{"formula": "Cu₂ZnCdGa₂S₆", "sg": "P1", "case": "biaxially strained by +1.2% in the (001) plane", "xc": "DFT-PBEsol", "electron effective mass [mₑ]": 0.10}
{"formula": "TeSeO₄", "sg": "C2", "xc": "MACE-MPA-0+D3(BJ) (machine-learned potential)", "atomic volume [Å³ per atom]": 16, "experiment": "TeSeO4 (P1): volume 15.14 Å³/atom (diffraction)"}
{"formula": "HfPdAg", "sg": "I4mm", "xc": "DFT-PBEsol", "density of states N(E) averaged over approximately E_F ± 0.2 eV [states/eV per atom]": 0.371, "mean Fermi velocity ⟨v_F⟩ [10⁵ m/s]": 5.322, "polycrystalline shear modulus in the Voigt-Reuss-Hill approximation [GPa]": 58.45, "Hill-averaged Young's modulus [GPa]": 156.3, "single-crystal elastic constant C11 [GPa]": 200.6, "single-crystal elastic constant C12 [GPa]": 164.7}
{"formula": "CuAgAsO₃", "sg": "Pc", "xc": "HSE12s+SOC", "remark": "doubtful", "harmonic mean of the directional hole effective masses [mₑ]": 4.759}
{"formula": "NiAu₂", "sg": "Cmcm", "xc": "SCAN", "remark": "doubtful", "density of states N(E) averaged over approximately E_F ± 0.4 eV [states/eV per atom]": 1.089}
{"formula": "CoPtNi2Si4", "sg": "Pm", "xc": "MS2", "remark": "doubtful: it includes the strain energy of another functional's geometry", "formation enthalpy [eV atom⁻¹]": -0.4}
{"formula": "HfNbGaC", "sg": "P6̄m2", "xc": "HSEsol", "atomic volume [Å³ per atom]": 15}
{"formula": "RbAsCl₄", "sg": "C2", "xc": "SevenNet-l3i5 (machine-learned potential)", "remark": "doubtful: it relaxed to a cell whose proportions differ from the given one's by over 8%", "bulk modulus [GPa]": 7}